{"compound": "melilite-type Ca2ZnGe2O7", "method": "MACE-MPA-0 (machine-learned potential)", "volume per atom [Å3/atom]": 14.2, "lab value": "volume 13.66 Å³/atom (diffraction)"}
{"compound": "orthorhombic Ti5C4N", "space_group": "Immm", "method": "PBEsol", "volume per atom [Å3/atom]": 9.8}
{"compound": "hexagonal UHg2", "space_group": "P6/mmm", "method": "r²SCAN", "volume per atom [Å3/atom]": 23.1, "lab value": "volume 23.00 Å³/atom (diffraction)"}
{"compound": "monoclinic Rh3ReAs4", "space_group": "Pm", "system": "(001) plane strained biaxially by +2%", "method": "PET-OMAD-S (machine-learned potential)", "volume per atom [Å3/atom]": 15.7}
{"compound": "trigonal In6N5As", "space_group": "P31m", "method": "BEEF-vdW", "volume per atom [Å3/atom]": 18.1}
{"compound": "Ge5SnS5Se", "space_group": "P3m1", "system": "at 3 GPa", "method": "PET-MAD-S 1.6 (machine-learned potential)", "volume per atom [Å3/atom]": 20.6}
{"compound": "cubic NbPt", "space_group": "Pm-3m", "method": "r²SCAN", "volume per atom [Å3/atom]": 16.9}
{"compound": "trigonal TaWFe4", "space_group": "P-3m1", "method": "PBEsol", "remark": "doubtful", "volume per atom [Å3/atom]": 12.1}